We ran r2SCAN meta-GGA on LiMnSiO<sub>4</sub> (space group P2<sub>1</sub>2<sub>1</sub>2<sub>1</sub>) and found that its net magnetization is 0.6 μB per atom. We ran PBE+D3(BJ) on Sn<sub>2</sub>NF<sub>4</sub>Br (space group Pmmm) and found that its calculated VBM–CBM gap is 0.0 eV. We ran DFT (PBEsol) on cubic V<sub>3</sub>Si (+1% (111) biaxial strain, out-of-plane dimension fixed) (remark: without LO-TO splitting) and found that its highest optical phonon frequency at Γ is 341 cm^-1. When Li<sub>2</sub>CuClBr<sub>2</sub> (space group P3m1) is calculated with PBE+D3(BJ), the V/N is 18 Å³ per atom. When inverse spinel MgIn<sub>2</sub>O<sub>4</sub> (space group Imma) is calculated with HSE06@PBE, the calculated VBM–CBM gap is 2.9 eV. When WSb<sub>2</sub> (space group Pnnm) is calculated with DFT (PBE) (remark: doubtful: it includes the strain energy of another functional's geometry), the formation energy is 0.4 eV per atom. When Al2B2N3As (space group Pmm2) (on the lattice of Al2B2N3P) is calculated with DFT-LDA, the hole effective mass (harmonic mean over directions) is 0.661 m₀. We ran PET-MAD-S 1.6 (machine-learned potential) on Nb<sub>3</sub>Sn (space group Pm-3m) (remark: doubtful: the cell is unstable against strain in DFT) and found that its C11 is 142.7 GPa, its C12 is 147.2 GPa and its C44 is 72.29 GPa. When Sr<sub>2</sub>PbHf<sub>3</sub>O<sub>9</sub> (space group P4/mmm) (+2.4% shear, axes [100] and [001]) is calculated with DFT (PBE), the average nearest-neighbor distance is 2.233 angstrom, the shortest Hf–neighbor distance in the first coordination shell is 2.065 angstrom and the distance from hafnium to the furthest atom in its first coordination sphere is 2.083 angstrom. We ran DFT (PBEsol) on tennantite (Cu<sub>12</sub>As<sub>4</sub>S<sub>13</sub>) (ε<sub>biax</sub> = +1% in the (001) plane) and found that its crystal density is 4.810 g cm⁻³, its average nearest-neighbor distance is 2.232 angstrom, its shortest Cu–neighbor distance in the first coordination shell is 2.202 angstrom, its distance from copper to the furthest atom in its first coordination sphere is 2.270 angstrom and its ε<sub>zz</sub> (z normal to the (001) plane) is -1.310 %. As measured, unstrained Cu12As4S13 (tennantite, I-43m) has a density of 4.641 g/cm³ (299 K, X-ray cell volume). When Ba<sub>2</sub>LaNbO<sub>6</sub> (space group C2/m) (ε<sub>biax</sub> = +1.5% in the (010) plane) is calculated with DFT (PBEsol), the electron band mass is 0.78 m₀. When ZrTa5CN5 (space group P3m1) is calculated with DFT-LDA, the electronic density of states near the Fermi level (within about 0.4 eV) is 0.260 states/eV per atom. We ran mBJ on YBiV2O8 (space group I-4m2) (+3% biaxial strain in the (110) plane) and found that its calculated VBM–CBM gap is 3.3 eV. Experiment gives unstrained Bi0.5Y0.5VO4 (alloy, I41/amd) a band gap of 2.7 eV (diffuse reflectance onset). When Hf2Pd (space group I4/mmm) is calculated with DFT (PBE), the V/N is 20 Å³ per atom. Measurements on Hf2Pd (I4/mmm) find a volume of 19.48 Å³/atom (diffraction). When rock salt LaTe is calculated with DFT (PBE) (remark: without LO-TO splitting), the highest optical phonon frequency at Γ is 148 cm^-1. We ran DFT (PBE) on GePb<sub>3</sub> (space group P-4m2) and found that its formation energy is 0.3 eV per atom. When ZrTi<sub>2</sub>VS<sub>8</sub> (space group P2/m) is calculated with SevenNet-0 (machine-learned potential), the bulk elastic modulus is 52 GPa. When σ-Ta<sub>2</sub>Al (space group P4<sub>2</sub>/mnm) (at 10 GPa) is calculated with r2SCAN meta-GGA, the V/N is 16 Å³ per atom. We ran r2SCAN meta-GGA on KMnP<sub>2</sub>S<sub>7</sub> (space group C2) and found that its net magnetization is 0.4 μB per atom. When Sb2Sn2O7 (space group Fd-3m) is calculated with DFT (PBEsol), the calculated minimum vertical band gap is 2.261 eV. When a nanosheet of ordered PbS<sub>0.5</sub>Se<sub>0.5</sub> is calculated with rev-vdW-DF2, the average nearest-neighbor distance is 2.840 angstrom, the separation of the outermost nuclei along the surface normal is 8.919 angstrom, the lattice constant a is 4.294 angstrom and the Pb-site bond length averaged over the 3 nearest neighbours is 2.971 angstrom. We ran rev-vdW-DF2 on SnGe<sub>3</sub>Se<sub>3</sub>Te (space group Pm) (uniaxially strained by +0.75% along [010]) and found that its distance from tellurium to the furthest atom in its first coordination sphere is 2.837 angstrom and its avg. transverse strain ε<sub>T</sub> is -0.272 %. We ran DFT (PBEsol) on Co<sub>5</sub>Ni<sub>3</sub>SiGe<sub>3</sub> (space group P3m1) and found that its V/N is 11 Å³ per atom. When EuYRu<sub>4</sub>Al<sub>6</sub> (space group P6/mmm) (+1.5% shear, axes [1-100] and [0001]) is calculated with DFT (PBEsol), the electronic density of states near the Fermi level (within about 0.4 eV) is 1.074 states/eV per atom, the spin polarization ratio near the Fermi energy is 25.60 %, the max. atomic spin moment m<sub>s</sub> is 6.423 μB, the elastic strain energy is 0.847 meV per atom and the shear stress is 1.066 GPa. When Ta<sub>3</sub>Al<sub>5</sub> (space group P4/mmm) is calculated with PW91 (remark: doubtful), the electronic density of states near the Fermi level (within about 0.2 eV) is 0.417 states/eV per atom. When CaCdZn4O6 (space group Cm) is calculated with DFT (PBE), the calculated minimum vertical band gap is 0.883 eV. When NbRuN2 (space group P-6) (at 1.5 GPa) is calculated with vdW-DF, the electronic density of states near the Fermi level (within about 0.4 eV) is 0.622 states/eV per atom. When RbNaH<sub>2</sub>O<sub>2</sub> (space group Pm) (ε<sub>biax</sub> = +3% in the (001) plane) is calculated with GW (G0W0@PBE), the calculated minimum vertical band gap is 5.199 eV. We ran PET-OMAD-S+D3(BJ) (machine-learned potential) on InGaPSb (space group Pmm2) and found that its V/N is 26 Å³ per atom. When ordered Ga<sub>0.625</sub>Al<sub>0.375</sub>S (space group P3m1) is calculated with PBE0@PBE, the calculated VBM–CBM gap is 2.6 eV. We ran DFT (PBEsol) on ordered Pt<sub>3</sub>Sn<sub>0.5</sub>Si<sub>0.5</sub> (space group P4/mmm) (at 1.5 GPa) and found that its lattice constant a is 3.936 angstrom, its c is 7.831 angstrom, its crystal density is 18.03 g cm⁻³, its average nearest-neighbor distance is 2.722 angstrom and its Sn-site bond length averaged over the 12 nearest neighbours is 2.829 angstrom. We ran LDA (VWN) on Ni<sub>2</sub>Si<sub>3</sub> (space group P-3m1) (at the lattice parameters of Pt<sub>2</sub>Si<sub>3</sub>) and found that its electronic density of states near the Fermi level (within about 0.2 eV) is 0.585 states/eV per atom.